Q: What does HSE06 give for Mg3N2 (space group P-3m1)?
A: The calculated bandgap energy is 2.85 eV.
As measured, Mg3N2 (Ia-3) has a band gap of 2.8 eV.